DFT results

| Formula | Symmetry | System | Theory | Remark | Result | experimental value |
|---|---|---|---|---|---|---|
| Al5AsGa3N7 | Cm | point defect Mg_Ga (site 1 of 3), 1 in 6 | r²SCAN | - | lattice parameter a 21.89 Å; b 3.187 Å; c 5.656 Å; mean distance between the dopant and its 4 nearest neighbours 2.109 Å; per-atom volume change ΔV/V_0 -0.134 % | - |
| melilite CoGe2O7Sr2 | - | - | GGA-PBEsol | - | lattice parameter a 8.129 Å; c 5.310 Å | a = 8.169, c = 5.325 Å (295 K, powder XRD) |
| S6Se4Sn4Ta | P3m1 | point defect N_S (site 6 of 6), 1 in 18 | r²SCAN+D3(BJ) | - | lattice parameter a 3.651 Å; c 29.95 Å; mean distance between the dopant and its 3 nearest neighbours 2.134 Å; per-atom volume change ΔV/V_0 -1.934 % | - |
| MgO4V2 | I4_1/amd | point defect Ca_Mg, 1 in 4 | r²SCAN | not the ground state | lattice parameter a 6.014 Å; c 8.424 Å; mean distance between the dopant and its 4 nearest neighbours 2.156 Å; per-atom volume change ΔV/V_0 3.138 % | - |